First-principles data

According to PBE0, orthorhombic titanium orthosilicate in Cmmm has a calculated smallest direct gap of 3.409 eV. At the HSEsol level, α-quartz GeO2 in P3221 shows a calculated smallest direct gap of 5.098 eV. Experimentally, GeO2 (P3221) has a band gap of 6.6 eV (hexagonal, quartz type). According to PW91, monoclinic AlB$_2$N$_2$Sb in Cm (remark: doubtful: the gap is so narrow that the bands may be crossed or inverted) has a calculated smallest direct gap of 0.293 eV. According to DFT-LDA, tetragonal BiLiO$_2$ in P4mm has a calculated smallest direct gap of 1.713 eV. According to DFT-LDA, aluminum nitride has a calculated smallest direct gap of 4.583 eV. As measured, it has a band gap of 6.28 eV. At the GLLB-SC level, orthorhombic tantala in Cmmm (under 7.5 GPa) shows a calculated smallest direct gap of 5.086 eV. Experimentally, Ta2O5 (Amm2) at ambient pressure has a band gap of 4.0 eV (powder, diffuse reflectance). At the HSE06@PBE level, trigonal Ga$_7$InP$_8$ in P3m1 (+3% biaxial (0001) strain at constant perpendicular cell length) shows a calculated smallest direct gap of 1.401 eV. At the HSE06@PBE level, monoclinic Ge$_8$SSe$_7$ in Pm (-2.4% [010] uniaxial strain) shows a calculated smallest direct gap of 1.333 eV. According to GLLB-SC, orthorhombic Cd$_5$Mg$_3$Te$_8$ in Amm2 (Amm2-type order, 54% pairs of dissimilar atoms) has a calculated smallest direct gap of 2.157 eV. At the PBE+D3(BJ) level, rhombohedral AsSbSe$_3$ in R3m shows a calculated smallest direct gap of 0.291 eV. According to PBE+SOC, GaAlInN3 in P3m1 has a calculated smallest direct gap of 2.046 eV. According to DFT (PBEsol), Sr2AlBiO6 in Fm-3m (at 9 GPa) has a calculated smallest direct gap of 0.774 eV. According to r2SCAN meta-GGA, rhombohedral Mg$_4$TeSe$_3$ in R3m (biaxially strained by -1% in the (0001) plane) has a calculated smallest direct gap of 2.070 eV. According to r2SCAN+D3(BJ), AuBiF4 in Cmmm (remark: doubtful) has a calculated smallest direct gap of 0.718 eV. At the revPBE level, cubic calcium sulfate in F$\bar{4}$3m (under 1 GPa) shows a calculated smallest direct gap of 5.409 eV. According to HSE06 hybrid DFT, rhombohedral SnGeTe$_2$ in R$\bar{3}$m has a calculated smallest direct gap of 0.373 eV. According to r2SCAN meta-GGA, rhombohedral Ga$_7$Te$_{10}$ in R32 (under 2 GPa) has a calculated smallest direct gap of 1.161 eV. According to r2SCAN meta-GGA, orthorhombic Sn$_2$ZrPb$_3$O$_9$ in Pmm2 (biaxially strained by -0.5% in the (001) plane) has a calculated smallest direct gap of 2.755 eV. At the r2SCAN+rVV10 level, TiCl4 in P2/c shows a calculated smallest direct gap of 2.773 eV. At the DFT (PBE) level, monoclinic BeNa$_2$SiO$_4$ in Pc shows a calculated smallest direct gap of 4.759 eV. At the WC level, BiInGa2O6 in P-3m1 shows a calculated smallest direct gap of 1.673 eV. At the GW (G0W0 from LDA) level, HfO2 in P42/nmc (+0.5% biaxial strain in the (001) plane) shows a calculated smallest direct gap of 6.546 eV. In the lab, unstrained HfO2 (monoclinic, P21/c) shows a smallest direct gap of 5.61 eV (powder, 300 K, diffuse reflectance). According to HSE06 hybrid DFT, Sc2GaAlO6 in P-6m2 has a calculated smallest direct gap of 5.164 eV. At the DFT (PBEsol) level, hexagonal AlBiO$_3$ in P6$_3$/mmc (at the lattice parameters of InAlO$_3$) shows a calculated smallest direct gap of 1.563 eV.